First-principles data

Crystal, Symmetry, Case, Theory, Remark, Result, lab value
FeIn2, Fmmm, -, rSCAN, -, magnetic moment 0.00 μ_B/atom, -
HgBa2Ca2Zn3O8, P4/mmm, "+1.6% uniaxial strain along [100], other dimensions held", DFT-PBEsol, -, average distance from each atom to its closest neighbor 2.142 angstrom; min. Hg–1NN distance 2.000 angstrom; maximum distance from Hg to its first-shell neighbors 2.000 angstrom, -
PtCoSi2, No. 6, -, DFT (r2SCAN), -, calculated bandgap 0.00 eV, -
ordered TiS0.5Se1.5, -, atomically thin sheet, DFT (LDA), -, D(E) averaged from about 0.2 eV below to about 0.2 eV above EF 0.267 states/eV per atom, -
10H-zinc sulphide, -, uniaxially strained by -1.2% along [0001], Stillinger-Weber (force field), -, mean atomic volume 19.7 Å³ per atom, "unstrained ZnS (10-layer polytype, P63mc): volume = 19.76 Å³/atom (diffraction)"
copper monosulfide (CuS), No. 186, -, DFT-PBEsol, -, D(E) averaged from about 0.2 eV below to about 0.2 eV above EF 0.745 states/eV per atom; Fermi velocity averaged over the Fermi surface 4.486 10⁵ m/s; Hill-averaged shear modulus GH 17.84 GPa; Hill-averaged Young's modulus 50.32 GPa; C11 103.8 GPa; C12 80.60 GPa, -
Cs2Au2Br3Cl3, Fmm2, -1.2% biaxial strain in the (100) plane, PET-OMAD-S (machine-learned potential), -, strain energy 0.728 meV atom⁻¹; average in-plane stress (σxx + σyy)/2 (tensile > 0) -0.319 GPa, -
luzonite-type In0.25Ga0.75As, -, "+2.4% biaxial strain in (001), no Poisson relaxation", DFT (r2SCAN), doubtful: it includes the strain energy of another functional's geometry, strain energy 8.449 meV atom⁻¹, -
ordered CuGa0.5Al0.5O2, No. 164, using the Cu2InAlO4 cell parameters, DFT-PBE, -, conduction-band effective mass 0.48 mₑ, -
LaLuAl2O6, I-42m, -, DFT-PBE, -, conduction-band effective mass 0.77 mₑ, -
W4MoN5, P-6m2, -, PET-MAD-S 1.6 (machine-learned potential), -, K0 333 GPa, -
Al3Ga2In2Sb7, No. 119, -, PET-OMAD-S (machine-learned potential), -, lowest ω_opt(Γ) (< 0 if imaginary) 32.20 cm⁻¹, -
Cs2Pt3S2Se2, Fmm2, +3% uniaxial strain along [100], SevenNet-l3i5 (machine-learned potential), without LO-TO splitting, ω_max(Γ) 306 cm⁻¹, -
AgSb2Au, No. 65, at 1.5 GPa, DFT-PBEsol, -, D(E) averaged from about 0.2 eV below to about 0.2 eV above EF 0.386 states/eV per atom; Fermi velocity averaged over the Fermi surface 12.22 10⁵ m/s, -
SnSi2Ge3, Imm2, "+2.4% biaxial strain in the (001) plane, other dimensions held", DFT-PBE, without LO-TO splitting, ω_max(Γ) 361 cm⁻¹, -
PbBi2La, No. 123, -, r2SCAN+rVV10, -, mean atomic volume 30.8 Å³ per atom, -
Sn2Au3Pd, No. 12, -, WC, -, D(E) averaged from about 0.4 eV below to about 0.4 eV above EF 0.392 states/eV per atom, -
copper(I) oxide (Cu2O), No. 224, -, revPBE, -, Hill-averaged shear modulus GH 4.04 GPa; Hill-averaged Young's modulus 11.96 GPa; C11 104.1 GPa; C12 96.22 GPa; C44 4.12 GPa, "shear modulus = 10.35 GPa (Cu2O type, Hill average from single-crystal elastic constants, ultrasonic pulse), Young's modulus = 30.12 GPa (cuprite, 293 K), C11 = 121 GPa, C12 = 105 GPa (cuprite, simple cubic, quoted earlier experiment), C44 = 12.14 GPa (293 K, ultrasonic pulse echo)"
orthorhombic strontium stannate, No. 62, -, PBE0@PBE, -, calculated bandgap 4.17 eV, "band gap = 3.88 eV (powder, optical absorption edge)"
η-Sn4Au, No. 68, -, DFT (r2SCAN), -, E_form 0.02 eV per atom, "Sn4Au (η, PtSn4 type, Aea2): formation enthalpy = -39.5 kJ/mol"
Ba2MgIrO6, Fm-3m, -, SCAN, not the ground state, magnetic moment 0.00 μ_B/atom, -
thortveitite-type indium disilicate, -, at 6 GPa, HSE06@PBE, -, calculated bandgap 4.97 eV, -
Fe2Pt3Ni3, P4mm, -, EAM (force field), without LO-TO splitting, ω_max(Γ) 285 cm⁻¹, -
CaCu5-type SrCu5, P6/mmm, -, DFT (r2SCAN), without LO-TO splitting, ω_max(Γ) 247 cm⁻¹, -
Zr3CaSr2O9, No. 123, at 4.5 GPa, DFT (r2SCAN), -, lattice constant a 4.104 angstrom; c-axis lattice parameter 12.31 angstrom; theoretical density 5.071 g cm⁻³; average distance from each atom to its closest neighbor 2.217 angstrom, -
ordered Ta1.5Nb0.5O5, No. 6, +1% (001) biaxial strain, SevenNet-l3i5 (machine-learned potential), -, strain energy 2.262 meV atom⁻¹; average in-plane stress (σxx + σyy)/2 (tensile > 0) 2.457 GPa, -
GaSbBr, P-3m1, -, PBE+D3(BJ), -, E_form -0.18 eV per atom, -
lithium metatitanate (Li2TiO3), No. 15, -, DFT-PBEsol, without LO-TO splitting, ω_max(Γ) 703 cm⁻¹, -
Al3P2As, No. 156, "-2.4% biaxial strain in (0001), no Poisson relaxation", DFT-PBEsol, -, average distance from each atom to its closest neighbor 2.351 angstrom; min. P–1NN distance 2.343 angstrom; maximum distance from P to its first-shell neighbors 2.348 angstrom, -
cobalt aluminide (CoAl), No. 166, +1% (0001) biaxial strain, LDA (VWN), -, D(E) averaged from about 0.2 eV below to about 0.2 eV above EF 0.909 states/eV per atom; Fermi velocity averaged over the Fermi surface 2.564 10⁵ m/s; spin polarization ratio near the Fermi energy -39.74 %; largest atomic spin magnetic moment 1.326 μB, -
ordered Ge0.25Si0.75O2, No. 65, -, DFT-PBEsol, -, εs 11.5, -
beta-hafnium nitride chloride, -, +0.5% (0001) biaxial strain, PBE+D3(BJ), -, lowest ω_opt(Γ) (< 0 if imaginary) 107.2 cm⁻¹; one-third of the trace of the high-frequency dielectric tensor 5.147; n∞ (orientational average) 2.269; birefringence (ne − no) -0.362, -